Crystal & Symmetry & System & experiment & Functional & Remark & Result \\
\hline
BeZnS2 & P3m1 & +3% biaxial strain in the (0001) plane, other dimensions held & - & PET-MAD-S 1.6 (machine-learned potential) & - & ΔE vs. the undeformed cell 17.83 meV/atom; direction-averaged in-plane stress σ_ip (positive for tension) 5.255 GPa \\
D022 tantalum trialuminide & - & -2.4% biaxial strain in the (110) plane & - & EAM (force field) & - & ΔE vs. the undeformed cell 13.08 meV/atom; direction-averaged in-plane stress σ_ip (positive for tension) -5.301 GPa \\
CsCl-type LaHg & Pm-3m & - & a = 3.864 Å (diffraction) & DFT-PBEsol & - & volumetric mass density 9.971 g/cm^3; mean nearest-neighbour distance 3.324 Å; unit-cell parameter a 3.838 Å; mean Hg-site bond distance (CN = 8) 3.324 Å \\
rock-salt RbBr & Fm-3m & - & volume = 40.65 Å³/atom (diffraction) & DFT-PBE & - & volume per atom 43.3 Å3/atom \\
rock-salt tantalum carbide & Fm-3m, no. 225 & at 15 GPa & TaC (Fm-3m) at ambient pressure: resistivity = 25 μΩ cm (295 K, handbook value) & DFT-r2SCAN & - & ρ(300 K) 15.3 μΩ-cm \\
AlBN2 & R3m, no. 160 & - & - & DFT-PBEsol & - & unit-cell parameter a 2.847 Å; unit-cell parameter c 14.01 Å; volumetric mass density 3.333 g/cm^3; mean nearest-neighbour distance 1.642 Å \\
antifluorite lithium sulfide & - & - & - & DFT-r2SCAN & - & calculated VBM–CBM gap 3.88 eV \\
SrMg2 Laves phase & - & - & - & DFT (LDA) & - & calculated VBM–CBM gap 0.00 eV \\
PbSiGe2 & P-4m2, no. 115 & - & - & DFT (LDA) & - & density of states N(E) averaged over approximately E_F ± 0.2 eV 0.085 states/eV per atom; Hill-averaged shear modulus G_H 32.55 GPa; E_Hill 82.89 GPa; elastic stiffness coefficient c11 108.8 GPa; elastic stiffness coefficient c12 30.41 GPa; elastic stiffness coefficient c13 44.51 GPa \\
MgZn2Te3 & I-4m2, no. 119 & - & - & DFT-PBEsol & - & volumetric mass density 5.013 g/cm^3; mean nearest-neighbour distance 2.662 Å; unit-cell parameter a 4.362 Å; unit-cell parameter c 18.72 Å; mean Mg-site bond distance (CN = 4) 2.767 Å \\
TiTaRhAl & P4mm, no. 99 & - & - & DFT-r2SCAN & - & elastic stiffness coefficient c13 118.3 GPa; elastic stiffness coefficient c33 220.2 GPa; elastic stiffness coefficient c44 110.2 GPa; direction-averaged Drude plasma frequency 3.583 eV; Drude ħω_p (ab-plane component) 3.770 eV; Drude plasma frequency for light polarized along c 3.179 eV \\
cubic strontium fluoride & - & - & highest zone-centre phonon = 383 cm⁻¹ (fluorite, 300 K) & DFT-PBE & without LO-TO splitting & maximum zone-center phonon frequency (no LO-TO splitting) 294 cm^-1 \\
Au3Pb & Pm-3m & - & - & DFT-PBEsol & - & elastic stiffness coefficient c44 5.32 GPa; Poisson's ratio (Hill) 0.473; isotropic aggregate V_P 2.658 km s⁻¹; polycrystalline transverse sound velocity 0.599 km s⁻¹; Debye characteristic temperature from elastic data 75.69 K \\
hafnium carbide & Fm-3m, no. 225 & on the lattice of TaC & unstrained HfC (cubic (A1), Fm-3m): resistivity = 37 μΩ cm & DFT-PBEsol & - & ρ(300 K) 8.8 μΩ-cm \\
Rh3Ni & P-6m2 & - & - & DFT (LDA) & - & density of states N(E) averaged over approximately E_F ± 0.2 eV 1.751 states/eV per atom; avg. Fermi velocity v_F 2.899 10⁵ m/s \\
Li2PtAl & F-43m, no. 216 & - & - & DFT-PBEsol & - & compression modulus 92 GPa \\
hexagonal tungsten carbide & - & +1% biaxial strain in the (0001) plane & - & DFT-PBE & - & density of states N(E) averaged over approximately E_F ± 0.2 eV 0.154 states/eV per atom; avg. Fermi velocity v_F 5.023 10⁵ m/s; direction-averaged Drude plasma frequency 3.161 eV; Drude ħω_p (ab-plane component) 3.275 eV; Drude plasma frequency for light polarized along c 2.918 eV; direction-averaged ρλ 25.97 10⁻¹⁶ Ω m² \\
CdZnS2 & P-4m2 & - & - & DFT-PBEsol & - & m_e* 0.14 m₀ \\
scheelite-type calcium molybdate & I41/a, no. 88 & - & band gap = 3.79 eV (tetragonal scheelite, powder, UV-vis diffuse reflectance) & HSE06@PBE & - & calculated VBM–CBM gap 5.22 eV \\
sodium & P63/mmc, no. 194 & - & Na (Im-3m): resistivity = 4.2 μΩ cm (DC), electron–phonon coupling constant = 0.16 (recommended thermodynamic lambda); Na (bcc, Im-3m): resistivity = 4.6 μΩ cm (293 K) & DFT-PBEsol & - & phonon-induced electrical resistivity parallel to the basal plane at 300 K 3.411 μΩ-cm; 300 K lattice-scattering resistivity along c 3.639 μΩ-cm; e-ph coupling constant 0.185; mean free path l_e of conduction electrons at 300 K 40.09 nm \\
antifluorite rubidium selenide & - & - & - & PBEsol+D3+SOC & - & calculated minimum direct band gap 2.079 eV \\
B1 zirconium nitride & - & - & ZrN (Fm-3m): plasma energy = 7.35 eV (film, 295 K, Drude-Lorentz fit to published optical spectra) & DFT-r2SCAN & - & density of states N(E) averaged over approximately E_F ± 0.2 eV 0.324 states/eV per atom; avg. Fermi velocity v_F 10.47 10⁵ m/s; direction-averaged Drude plasma frequency 8.908 eV; direction-averaged ρλ 6.685 10⁻¹⁶ Ω m² \\
rock-salt TiN & Fm-3m & +1% uniaxial strain along [111] & unstrained TiN (Fm-3m): volume = 9.49 Å³/atom (diffraction) & MEAM (force field) & - & volume per atom 9.6 Å3/atom \\
rock-salt lithium fluoride & - & -2% biaxial strain in the (111) plane & - & DFT-PBEsol & - & wavenumber of the lowest-lying optical phonon at the Brillouin zone centre (negative if imaginary) 341.8 cm^-1 \\
MoP & P-6m2 & at 4 GPa & - & DFT-PBEsol & - & elastic stiffness coefficient c13 181.8 GPa; elastic stiffness coefficient c33 544.8 GPa; elastic stiffness coefficient c44 194.7 GPa; Poisson's ratio (Hill) 0.251; isotropic aggregate V_P 7.780 km s⁻¹; polycrystalline transverse sound velocity 4.483 km s⁻¹ \\
LaRuSi3 & I4mm & - & - & DFT-PBEsol & - & phonon-induced electrical resistivity parallel to the basal plane at 300 K 27.28 μΩ-cm; 300 K lattice-scattering resistivity along c 17.74 μΩ-cm; mean free path l_e of conduction electrons at 300 K 7.883 nm \\
hcp zinc & - & at 15 GPa & - & DFT-r2SCAN & - & ab-plane ρ × λ 11.11 10⁻¹⁶ Ω m²; bulk resistivity × MFP, c direction 6.325 10⁻¹⁶ Ω m² \\
cubic lutetium dihydride & - & +1.5% biaxial strain in the (001) plane & - & DFT-PBEsol & - & density of states N(E) averaged over approximately E_F ± 0.2 eV 0.194 states/eV per atom; avg. Fermi velocity v_F 7.147 10⁵ m/s; direction-averaged Drude plasma frequency 5.088 eV; Drude ħω_p (ab-plane component) 5.111 eV; Drude plasma frequency for light polarized along c 5.043 eV; direction-averaged ρλ 13.89 10⁻¹⁶ Ω m² \\
lithium arsenide & P63/mmc, no. 194 & +2% uniaxial strain along [0001] & - & B3LYP & - & calculated minimum direct band gap 2.986 eV \\
A15 Mo3Al & Pm-3n & - & density = 8.2 g/cm³, a = 4.96 Å (cP8) & DFT-PBEsol & - & volumetric mass density 8.777 g/cm^3; mean nearest-neighbour distance 2.533 Å; unit-cell parameter a 4.920 Å; mean Al-site bond distance (CN = 12) 2.751 Å \\
PtCu3 & Pmmm, no. 47 & - & - & PET-MAD-S 1.6 (machine-learned potential) & - & volume per atom 12.6 Å3/atom \\
Cu3AlRh2O6 & C2/m & - & - & PET-OMAD-S (machine-learned potential) & - & polycrystalline transverse sound velocity 2.931 km s⁻¹; Debye characteristic temperature from elastic data 441.8 K \\